Benchmark for LaRu3B2 (P6/mmm)

Volume
- calculated, HSE06: 13.36 Å³/atom
- calculated, r²SCAN: 13.57 Å³/atom
- calculated, PET-MAD-S 1.6 (machine-learned potential): 13.65 Å³/atom
- calculated, MS-B86bl: 13.51 Å³/atom
- calculated, PBEsol: 13.29 Å³/atom
- calculated, PET-OMat-S (machine-learned potential): 13.7 Å³/atom
- calculated, LDA: 13.02 Å³/atom
- calculated, PET-OMAD-S (machine-learned potential): 13.34 Å³/atom
- calculated, revTPSS: 13.36 Å³/atom
- calculated, PBE: 13.72 Å³/atom
- calculated, GAM: 13.34 Å³/atom
- calculated, r2SCAN+SOC: 13.57 Å³/atom
- calculated, MACE-MPA-0 (machine-learned potential): 13.97 Å³/atom
- measured: 13.63 Å³/atom (diffraction)

Lattice constant c
- calculated, r²SCAN: 3.024 Å
- calculated, PBE: 3.027 Å
- calculated, PBEsol: 2.989 Å
- measured: 3.006 Å (diffraction)

Lattice constant a
- calculated, PBEsol: 5.547 Å
- calculated, r²SCAN: 5.578 Å
- calculated, PBE: 5.6 Å
- measured: 5.605 Å (diffraction)